YLuO3 (space group P3m1), +2.4% uniaxial strain along [0001] by GW (G0W0@PBE) (remark: doubtful: the result may have an error that comes from the set-up or the analysis) -> computed minimum direct band gap 4.395 eV
NbW intermetallic (space group Cmmm), external pressure of 12 GPa by PET-OMat-S (machine-learned potential) (remark: without LO-TO splitting) -> top zone-centre optical mode 246 cm-1
ordered AlP₀.₅As₀.₂₅Sb₀.₂₅ (space group Pmm2), external pressure of 1.5 GPa by GGA-PBE (remark: without LO-TO splitting) -> top zone-centre optical mode 400 cm-1
barium titanium hafnium oxide (BaTi₂HfO₆) (space group P4/mmm), external pressure of 4 GPa by r2SCAN meta-GGA -> a-axis length 3.899 Å, c-axis lattice parameter 7.639 Å, density ρ 7.258 g cm⁻³, average nearest-neighbour interatomic distance 2.061 Å, shortest bond length from O to its first coordination sphere 1.828 Å, maximum distance from O to its first-shell neighbors 1.991 Å
1T-HfSe2 (space group P-3m1), +3% biaxial strain in the (0001) plane by DFT-LDA (remark: without LO-TO splitting) -> top zone-centre optical mode 205 cm-1
GeSi3 (space group P2/m) by GFN1-xTB (tight binding) -> volume 22.6 A^3/atom
H4MgZnO4 (space group C2/m) by LDA+U -> min. optical phonon freq. at Γ (imag. as negative) 54.07 cm-1
SrAgPO₄ (space group Cmcm) by MACE-MPA-0+D3(BJ) (machine-learned potential) -> formation energy -2.37 eV atom⁻¹
indium scandium oxide (InSc₃O₆) (space group Cm) by LAK -> harmonic mean of the directional hole effective masses 2.721 m_0
InGaNAs (space group R3m) by GGA-PBEsol -> electronic density of states near the Fermi level (within about 0.2 eV) 0.284 states/eV per atom
gallium aluminum nitride (GaAl₂N₃) (space group P3m1), shear strain of +1.5% between the [112̄0] and [11̄00] directions by GGA-PBEsol -> min. optical phonon freq. at Γ (imag. as negative) 143.9 cm-1, mean high-frequency relative permittivity 4.986, long-wavelength index of refraction (isotropic average) 2.233; vs experiment: GaAl2N3 (alloy, P63mc): refractive index = 2.211 (film, along c, prism coupling at 632.8 nm)
NdFe4Sb12 (space group Im-3) by GGA-PBE -> formation energy -0.19 eV atom⁻¹
tungsten nitride (W₃N₈) (space group Cmmm), -1% isotropic strain within the (100) plane by GGA-PBE -> electronic density of states near the Fermi level (within about 0.4 eV) 0.764 states/eV per atom, E(ε) − E(0) 3.918 meV per atom, mean biaxial stress (tension positive) -4.954 GPa
ordered SnS₁.₅Se₀.₅, 2D slab by rSCAN -> computed energy band gap 1.42 eV
W2Mo2Se7Te (space group Pm), +1% biaxial strain in the (001) plane by PET-OMAD-S+D3(BJ) (machine-learned potential) -> volume 19.6 A^3/atom
hcp Co (space group P63/mmc) by r2SCAN meta-GGA (remark: doubtful) -> Fermi velocity averaged over the Fermi surface 3.734 10⁵ m/s
CuAu-type In₀.₅Ga₀.₅P by GGA-PBEsol -> volume 22.6 A^3/atom
Hf₄CN₃ (space group Cmmm), +0.75% axial strain in the [010] direction by PET-OMat-S (machine-learned potential) -> volume 11.9 A^3/atom
AuCuSbBi (space group P3m1) by GGA-PBEsol -> ρλ along the c-axis 11.04 10⁻¹⁶ Ω m²
Sr2MnVO6 (space group P4/mmm), at 4 GPa by GGA-PBEsol -> electronic density of states near the Fermi level (within about 0.2 eV) 0.205 states/eV per atom, spin polarization near the Fermi level -26.01 %
TaW₄Mo₃ intermetallic (space group Cmmm) by EAM (force field) -> volume 16.0 A^3/atom
scandium yttrium nitride (ScY₂N₃) (space group P3̄m1) by GGA-PBEsol -> formation energy -1.91 eV atom⁻¹
1T-CrS₂, biaxially strained by +1.6% in the (0001) plane, cell otherwise fixed by rev-vdW-DF2 -> electronic density of states near the Fermi level (within about 0.2 eV) 0.678 states/eV per atom, Fermi velocity averaged over the Fermi surface 2.699 10⁵ m/s, spin polarization near the Fermi level 84.56 %, maximum spin magnetic moment on a single atom 2.349 μ_B, E(ε) − E(0) 4.198 meV per atom, mean biaxial stress (tension positive) 2.664 GPa
CdPbSbCl (space group P3m1) by rev-vdW-DF2 -> formation energy -0.17 eV atom⁻¹
TaMn₂IrCo₂ intermetallic (space group Pmma) by GGA-PBE -> volume 13.2 A^3/atom
P, 2D slab by vdW-DF-C09 -> E_vac − E_CBM 4.28 eV
silver zinc indium selenide (AgZn₂InSe₄) (space group I4̄2m) by GGA-PBEsol -> volume 24.7 A^3/atom
barium manganese vanadium oxide (Ba₂MnVO₆) (space group Pmm2) by CHGNet 0.3.0 (machine-learned potential) -> volume 13.5 A^3/atom
ordered In₀.₇₅Ga₀.₂₅N (space group P3m1) by GGA-PBEsol -> volume 14.5 A^3/atom
iron selenide (FeSe) (space group P4/nmm) by DFT-LDA (remark: doubtful: it includes the strain energy of another functional's geometry) -> formation energy -0.18 eV atom⁻¹; vs experiment: formation enthalpy = -69 kJ/mol (298 K)
ZrPtSe4 (space group P2/m) by SevenNet-0+D3(BJ) (machine-learned potential) -> formation energy -0.81 eV atom⁻¹
ordered Ir₂In₀.₅Al₀.₅B₂ (space group C2/m) by PET-MAD-S 1.6 (machine-learned potential) (remark: doubtful: it relaxed to a cell whose proportions differ from the given one's by over 8%) -> min. optical phonon freq. at Γ (imag. as negative) 74.82 cm-1